Simulation summary

CsCl-type LiMg by r2SCAN => formation energy -0.05 eV/atom
Li2TeO4 (space group P4122) by r2SCAN => volume 10.8 Å³/atom; vs measured: volume = 10.82 Å³/atom (diffraction)
La$_{3}$SiBr$_{3}$ (space group No. 221) by r²SCAN+rVV10 => shear modulus 28 GPa, Young's modulus 71 GPa
Sc$_{6}$Se$_{5}$(10-1) (space group No. 12) by r2SCAN (remark: on (10−1), with the saddle 0.10 eV below the gas) => barrier to splitting gaseous NH3 in r2SCAN 0.00 eV
VW(111) (space group No. 65) by the study of adsorption in HSE06+D4 (starting from r²SCAN's structures) => adsorption energy of CO by HSE06+D4 -2.90 eV
Bi$_{6}$TeO$_{12}$(14-50) (space group No. 148) by r2SCAN => surface energy 0.31 J/m2
wurtz-kesterite Cu$_{2}$ZnSiS$_{4}$ by HSE06 => calculated least direct gap 3.07 eV; vs measured: Cu2ZnSiS4 (wurtz-stannite, Pmn21): smallest direct gap = 3.39 eV (single crystal, E perpendicular to c, extrapolated to 0 K, piezoreflectance)
Mn$_{5}$Rh$_{6}$Ga (space group No. 65) by r2SCAN => net magnetic moment 0.00 μB/atom